Crystal, Symmetry, System, measured, Functional, Remark, Electron affinity [eV]
α-MoTe2, -, "2D sheet, 1 ML", "MoTe2 (P63/mmc): electron affinity = 4.14 eV (film, 5.6 nm, UPS valence edge combined with the Tauc gap)", LDA, -, 4.02
Cs2O, R-3m, "(11-20) surface, 6.4 Å film", Cs2O (R-3m): electron affinity = 0.6 eV, PBE, -, 1.63
GaAlNAs, P3m1, "(11-20) surface, 3.6 Å film", -, PBEsol, -, 3.27
orthorhombic AgAlO2, -, "(010) facet, film 6.9 angstroms in thickness", -, HSE06@PBE, -, 4.73
orthorhombic ordered Sn0.5Ge0.5O2, Cmmm, "(100) facet, film 9.8 angstroms in thickness", -, PBE, -, 7.18
alpha-cristobalite SiO2, -, "(001) facet, film 7.1 angstroms in thickness", SiO2 (phase not stated): electron affinity = 0.9 eV, PW91, -, 3.97
monoclinic NaLiV2O6, C2/c, "(001) facet, film 10.7 angstroms in thickness", -, PBEsol, -, 4.35
B3 ZnO, -, "(110) facet, film 8.2 angstroms in thickness", ZnO (P63mc): electron affinity = 4.3 eV (quoted as conduction band energy), HSE06@PBE, -, 4.68
BaMgSi, P4/nmm, "(100) surface, 6.9 Å film", -, r2SCAN, -, 3.11
trigonal CdZnSSe, P3m1, "(11-20) facet, film 8.2 angstroms in thickness", -, HSE06@PBE, -, 3.88
orthorhombic Ge2NBr, Pmn21, "2D sheet, 1 ML", -, LDA, -, 4.54
wurtzite CuCl, P63mc, "(11-20) surface, 3.8 Å film", -, PW91, -, 2.91
SiSn, Amm2, "(010) surface, 6.4 Å film, hydrogen-capped", -, r2SCAN+D3(BJ), -, 3.92
wurtzite GaAs, -, "(10-10) facet, film 13.8 angstroms in thickness", GaAs (F-43m): electron affinity = 4.07 eV (300 K), PBEsol, -, 4.02
rhombohedral Li2TaNbO6, R-3, "(11-20) facet, film 5.2 angstroms in thickness", -, WC, "doubtful: the cells may differ in a second way, such as a distortion that only some of them made, so their differences needn't come from the stated change", 3.10
CdF2, -, "film, in (111) orientation,, about 10 Å thick, with chlorine in place of the outermost fluorine", -, r2SCAN, -, 5.01
CuPt-ordered GaP0.5As0.5, -, "(11-20) facet, film 5.9 angstroms in thickness", -, PBE0@PBE, -, 4.38
monoclinic BiSbS3, P21/m, "2D sheet, layer count 2", -, HSE06@PBE, -, 4.98
monoclinic BiSbGa2Te6, Pm, "2D sheet, 1 ML", -, r2SCAN, doubtful, 4.52
monoclinic SnPtS4, P2/m, "2D sheet, layer count 3", -, PBEsol, -, 5.00
wurtzite CdTe, P63mc, "(10-10) surface, 11.9 Å film", "CdTe (cubic, F-43m): electron affinity = 4.28 eV", WC, -, 4.02
InGa3Se4, P21/m, "sheet, 3 layers", -, r2SCAN+D4, doubtful, 3.99
ordered Mg0.5Zn0.5Se, -, "film, in (11-20) orientation,, about 10 Å thick, with tellurium in place of the outermost selenium", -, PBE, -, 3.39
trigonal Li3LaCSe, P3m1, "(11-20) facet, film 4.0 angstroms in thickness", -, AM05, -, 1.80
trigonal GaAlNP, P3m1, "(11-20) facet, film 8.6 angstroms in thickness", -, LDA, -, 3.92
trigonal BeZnSe2, P3m1, "(11-20) facet, film 3.9 angstroms in thickness", -, HSE06@PBE, -, 2.67
trigonal B3PAsSb, P3m1, "(11-20) facet, film 6.8 angstroms in thickness", -, WC, -, 4.64
trigonal Ga2NAs, P3m1, "(11-20) facet, film 7.3 angstroms in thickness", -, WC, -, 4.41
tetragonal ordered Sn0.5Ge0.5Te, P4/mmm, "(110) facet, film 9.2 angstroms in thickness", -, HSE06, "doubtful: the step to a band edge, which was taken from another method's bands, may not hold here", 3.88
zinc-blende Si0.5Ge0.5, F-43m, "(110) facet, H-terminated 17.7 Å slab", -, HSE06@PBE, -, 3.34
rhombohedral ordered Si0.5Ge0.25Sn0.25, R3m, "(11-20) facet, H-terminated 6.2 Å slab", -, HSE06, -, 2.98
orthorhombic ordered In0.4Al0.6As, Imm2, "(100) facet, film 4.1 angstroms in thickness", -, MS2, -, 3.65